## Cd1 Cu1 [Pm-3m]
PBEsol results
remark: without LO-TO splitting
highest Γ-point phonon frequency: 168 1/cm

## Mg1 Se3 Te3 Zn5 [P3m1], [11-20], [0001] shear strain component = +2.25%
PBEsol results
remark: without LO-TO splitting
highest Γ-point phonon frequency: 282 1/cm

## Ta2WN3 [R32]
LDA results
remark: without LO-TO splitting
highest Γ-point phonon frequency: 588 1/cm

## ordered Sn0.25Si0.75 [Fmm2]
PET-MAD-S 1.6 (machine-learned potential) results
remark: without LO-TO splitting
highest Γ-point phonon frequency: 463 1/cm

## TiV [Cmmm]
PBE results
remark: without LO-TO splitting
highest Γ-point phonon frequency: 194 1/cm

## C1 Si3 [P3m1], +1% [0001] uniaxial strain
GFN1-xTB (tight binding) results
remark: without LO-TO splitting
highest Γ-point phonon frequency: 614 1/cm

## S1 Sn3 Te2 [I4/mmm]
MACE-MPA-0 (machine-learned potential) results
remark: without LO-TO splitting
highest Γ-point phonon frequency: 167 1/cm

## Ge1 O6 Zr2 [C2]
PBE results
remark: without LO-TO splitting
highest Γ-point phonon frequency: 914 1/cm

## InGaS2 [P-6m2]
PET-OMat-S+D3(BJ) (machine-learned potential) results
remark: without LO-TO splitting
highest Γ-point phonon frequency: 329 1/cm

## tetragonal YOCl [P4/nmm]
PBE results
remark: without LO-TO splitting
highest Γ-point phonon frequency: 504 1/cm

## Fe1 Ge2 Pt1 [P21]
PET-OMat-S (machine-learned potential) results
remark: without LO-TO splitting
highest Γ-point phonon frequency: 276 1/cm

## Ir1 Mn3 [P63/mmc]
PET-OMAD-S (machine-learned potential) results
remark: without LO-TO splitting
highest Γ-point phonon frequency: 282 1/cm

## Nb1 P1 [I41md]
SevenNet-0 (machine-learned potential) results
remark: without LO-TO splitting
highest Γ-point phonon frequency: 308 1/cm
lab value: highest zone-centre phonon = 389.2 cm⁻¹ (non-centrosymmetric body-centred tetragonal (NbAs type), single crystal, 300 K, polarized micro-Raman)

## B2 NbRu [Pm-3m]
LDA results
remark: without LO-TO splitting
highest Γ-point phonon frequency: 133 1/cm

## AlH3 [R-3c]
r2SCAN results
remark: without LO-TO splitting
highest Γ-point phonon frequency: 2072 1/cm

## rock-salt LaAs [Fm-3m]
revPBE+D3(BJ) results
remark: without LO-TO splitting
highest Γ-point phonon frequency: 143 1/cm

## Mo1 S2, freestanding sheet, -0.8% in-plane biaxial strain
SevenNet-l3i5 (machine-learned potential) results
remark: without LO-TO splitting
highest Γ-point phonon frequency: 472 1/cm

## Al2AsSb [P-4m2]
PBE+D3(BJ) results
remark: without LO-TO splitting
highest Γ-point phonon frequency: 359 1/cm

## WZ AlAs, +1.5% [1-100] uniaxial strain, lateral dimensions fixed
GFN1-xTB (tight binding) results
remark: without LO-TO splitting
highest Γ-point phonon frequency: 337 1/cm
lab value: unstrained AlAs (zinc blende, F-43m): highest zone-centre phonon = 363 cm⁻¹ (Raman)

## Mn2ZrWO8 [Amm2]
PET-OMat-S (machine-learned potential) results
remark: without LO-TO splitting
highest Γ-point phonon frequency: 891 1/cm

## AuAgZn2 [Fm-3m]
PBE results
remark: without LO-TO splitting
highest Γ-point phonon frequency: 142 1/cm

## Al6 As1 P5 [P3m1], +1% equibiaxial strain in (0001)
PBEsol results
remark: without LO-TO splitting
highest Γ-point phonon frequency: 466 1/cm

## chalcopyrite CdGeAs2, +1.5% equibiaxial strain in (001)
LDA results
remark: without LO-TO splitting
highest Γ-point phonon frequency: 261 1/cm
lab value: unstrained CdGeAs2 (I-42d): highest zone-centre phonon = 273.7 cm⁻¹ (room-temperature micro-Raman)

## Si2 Ti1 V1 [R-3m]
PET-MAD-S 1.6 (machine-learned potential) results
remark: without LO-TO splitting
highest Γ-point phonon frequency: 422 1/cm